Calculated properties

- ThOTe (P4/nmm): PBEsol calculated bandgap 0.00 eV; vs experiment: optical gap = 1.45 eV (at an unstated temperature, by optical absorption, on a single crystal)
- InGaZnO4 (R3m), -1.2% biaxial strain in the (0001) plane: PBEsol εzz (z normal to the (0001) plane) 1.155 %
- Ti3Co3Ge2Si (P-62m): LAK net spin moment 0.35 μB/atom
- cubic BN, under uniaxial strain of +2.4% in the [110] direction, other dimensions fixed: non-SCC DFTB (tight binding) lowest Γ-point phonon frequency excluding acoustic modes (imaginary reported as negative) 771.2 cm-1
- CrTi3MoN5 (I4mm), in the unit cell of CrTi3ZrN5: LDA net spin moment 0.22 μB/atom
- Cu4In3AlO8 (P2/m), +1% uniaxial strain along [001]: PBEsol (remark: doubtful) harmonic average of the effective mass of holes over crystal directions 1.578 m₀
- ZrPtS4 (P2/m), -2% biaxial strain in the (100) plane: HSE06@PBE calculated Eg^dir 1.659 eV
- BaGaBO3F2 (P-62c), in the unit cell of BaAlBO3F2: SevenNet-0 (machine-learned potential) bulk modulus K 77 GPa
- W2Mo2S3Se5 (Cm), +2% (100) biaxial strain, out-of-plane dimension fixed: r2SCAN+D3(BJ) avg. NN distance rNN 2.470 angstrom, shortest S–neighbor distance in the first coordination shell 2.416 angstrom, longest S bond length in the first coordination shell 2.444 angstrom
- PtCo5Pd2 (P3m1): r2SCAN average DOS within approximately ±0.2 eV of the Fermi level 0.780 states/eV per atom, spin polarisation in the vicinity of the Fermi level -57.28 %, maximum local spin moment 2.042 Bohr magnetons
- Ni4InGaSn2 (Pmmm): PBE volume 15.7 Å^3/atom
- BaFe2HfO6 (P4/mmm): r2SCAN lattice parameter a 3.862 angstrom, unit-cell edge length c 7.586 angstrom, theoretical density 7.684 g/cc, avg. NN distance rNN 2.045 angstrom
- SnWO5 (I4mm): r2SCAN+D3(BJ) conduction-band effective mass 1.28 m₀
- Ru2Co2Cu3Al7 (P4mm), at 12 GPa: PBE (remark: doubtful) maximum local spin moment 0.000 Bohr magnetons
- Ag2SeP (R-3m), at 5 GPa: PBE volume 18.5 Å^3/atom
- Sb4S3Se3 (P21/m), under biaxial strain of +1% in the (001) plane: PBE+D3(BJ) volume 25.2 Å^3/atom